Calculated properties

SnTe (Pnma), +2.4% biaxial strain in the (100) plane | LDA (VWN) | computed smallest direct gap 0.554 eV; vs experimental value: unstrained SnTe (NaCl type, Fm-3m): band gap 0.18 eV (at L)
monoclinic ScMo₂AlIn₃ (Cm) | HSE (remark: doubtful: it includes the strain energy of another functional's geometry) | energy relative to the Fmm2 order 0.563 meV/atom
tetragonal CrNbF₆ (P4/mmm), spins ferromagnetic | LAK | computed band gap 0.0 eV
orthorhombic Y₃InS₆ (Cmc2₁) | LDA | computed band gap 1.9 eV
tetragonal Ca₄Ag₄Bi₃Sb (I4mm) | GGA-PBEsol | volume 26 Å³/atom
PbV2O6 (P-31m) | LAK (remark: doubtful: it includes the strain energy of another functional's geometry) | energy of formation -2.4 eV/atom; vs experimental value: PbV2O6 (Pnma): formation enthalpy -1842 kJ/mol (room-temperature solution calorimetry)
C7H8O2Te (P-1) | OFR2 | mean electron mass 2.69 m_e
Se (C2221), -0.5% uniaxial strain along [100] | PET-OMat-S+D3(BJ) (machine-learned potential) (remark: doubtful: it relaxed to a cell whose proportions differ from the given one's by over 8%) | volume 27 Å³/atom; vs experimental value: unstrained Se (P21/c): volume 28.47 Å³/atom (173 K, diffraction)
Ag (Fm-3m), -1.5% biaxial strain in the (110) plane | GGA-PBEsol | volume 16 Å³/atom; vs experimental value: unstrained Ag (Fm-3m): volume 16.87 Å³/atom (diffraction)
tetragonal Ru₁₃Ir₃ (P4/mmm) | r²SCAN | volume 14 Å³/atom
antifluorite potassium chlorostannate | BLYP (remark: doubtful) | hole mass (harmonic mean over directions) 1.801 m_e
LuSF (R-3m) | r²SCAN | static permittivity 14
rhombohedral BeHgZn₂Te₄ (R3m) | GGA-PBEsol | hole mass (harmonic mean over directions) 0.178 m_e | shear modulus (Hill average) 22.12 GPa | Young's modulus (Hill average) 57.73 GPa | elastic constant C11 79.83 GPa | elastic constant C12 32.29 GPa
GeSiO4 (P-421m), +1.6% biaxial strain in the (100) plane | GGA-PBEsol | lattice constant c 5.670 Å | density 5.205 g/cm³ | mean distance to the nearest neighbour 1.811 Å | shortest distance from O to its first shell of neighbours 1.793 Å | longest distance from O to its first shell of neighbours 1.898 Å | strain normal to the (100) plane -1.558 %
tetragonal In₄GeSb₂Te (I4̄2m) | SG4 | energy of formation 0.0 eV/atom
Ba2IrPtSe6 (Fm-3m) | BLYP | energy of formation -0.7 eV/atom